Calculated properties

In experiments on RuAs2 (Pnnm), a = 5.41, b = 6.17 Å (on the paper's own axes) and the density is 8.25 g/cm³ (anduoite (marcasite type)).
Task: estimate the DFT (LDA) result for marcasite-type RuAs2 (space group Pnnm).
Answer: lattice constant a 5.406 Å, lattice constant b 6.141 Å, lattice constant c 2.954 Å, density 8.498 g/cm³ and mean distance to the nearest neighbour 2.423 Å